Calculated properties

Calculations on FePt in Pm3̄m with PBE (remark: not the ground state) yield a volume of 14.4 Å³ per atom. Experiment gives FePt (P4/mmm) a volume of 13.70 Å³/atom (diffraction). Calculations on a nanosheet of SnPbGeS₄ with PBEsol (remark: doubtful) yield a work function of 6.16 eV. With PET-OMat-S+D3(BJ) (machine-learned potential), we obtain for wurtzite ZnSe (under biaxial strain of -0.75% in the (0001) plane) an energy relative to the unstrained cell of 1.034 meV/atom and a mean in-plane stress, positive in tension of -0.994 GPa. With r²SCAN, we obtain for NiAs-type SnAu an energy of formation of -0.13 eV per atom. Experiment gives it a formation enthalpy of -31 kJ/mol (nickel arsenide structure). Calculations on AlIn₃Ni₂ in Cmmm (keeping the Pt₂In₃Al lattice) with PBEsol yield a density of states within about 0.4 eV of the Fermi level of 0.512 states/eV per atom. With MACE-MPA-0 (machine-learned potential), we obtain for MoHfGe₂ in Immm a volume of 17.1 Å³ per atom. With PBE+U, we obtain for Ti₄Ni₃PbO₁₂ in Im3̄ a lattice constant a of 7.537 Å. Calculations on trigonal Te in P3221 (+1.6% uniaxial strain along [11-20], other dimensions held) with PBEsol+D3 yield an energy relative to the unstrained cell of 2.209 meV/atom and a uniaxial stress, positive in tension of 1.299 GPa. Calculations on Pb2HfSnO6 in Pmm2 (+2% biaxial strain in the (010) plane, other dimensions held) with PBE yield an energy relative to the unstrained cell of 9.250 meV/atom and a mean in-plane stress, positive in tension of 5.247 GPa. Calculations on PtHfS₄ in P2/m (under biaxial strain of -1.5% in the (100) plane) with MS2 yield a calculated band gap of 1.00 eV. With PBE, we obtain for Co₃Pt₂Fe₂ in I4/mmm (under biaxial strain of +1.5% in the (100) plane) a net moment of 1.63 μB per atom. Calculations on D022 VAl3 in I4/mmm with LDA+SOC yield a mean Fermi velocity of 2.102 10⁵ m/s. Calculations on Mo₂TaN₃ in P3̄m1 (pressure: 3 GPa) with r²SCAN yield a density of states within about 0.2 eV of the Fermi level of 0.544 states/eV per atom. With PBEsol, we obtain for NaLiNb2O6 in R3 (+3.6% biaxial strain in the (0001) plane) (remark: doubtful) a mean electron mass of 1.28 electron masses. With LDA, we obtain for ZnHgSe₂ in R3m an energy of formation of -0.37 eV per atom. With PW91, we obtain for VTaO4 in Cmmm (at 20 GPa) a calculated band gap of 0.00 eV. Calculations on Tl2AgTiF6 in Fm-3m with PBEsol yield a Poisson's ratio (Hill average) of 0.443. Calculations on PVO₄ in Cmmm with r²SCAN (remark: not the ground state; doubtful) yield an energy of formation of -2.23 eV per atom. Calculations on L12 MnNi₃ in Pm3̄m with r²SCAN yield a volume of 11.2 Å³ per atom. Measurements on it find a volume of 11.60 Å³/atom (diffraction). Calculations on GeSi2 in I-4m2 (+2% uniaxial strain along [001]) with Tersoff (force field) yield a lowest optical phonon at the zone centre (negative if imaginary) of 150.8 cm⁻¹. With PET-OMat-S (machine-learned potential), we obtain for Ni₈PdPtFe₂ in P2/m (under biaxial strain of +1% in the (001) plane) a volume of 12.0 Å³ per atom. With PBEsol, we obtain for a sheet of WSeTe an electron affinity of 3.44 eV. Calculations on InAgCa₂ in Amm2 with PBEsol yield a density of 4.575 g/cm³, a mean distance to the nearest neighbour of 3.042 Å, a lattice constant a of 4.882 Å, a lattice constant b of 3.887 Å, a lattice constant c of 11.58 Å and a mean distance from the In site to its 9 nearest neighbours of 3.161 Å. Calculations on Ge3As4 in P63/m with revPBE yield a density of states within about 0.4 eV of the Fermi level of 0.280 states/eV per atom.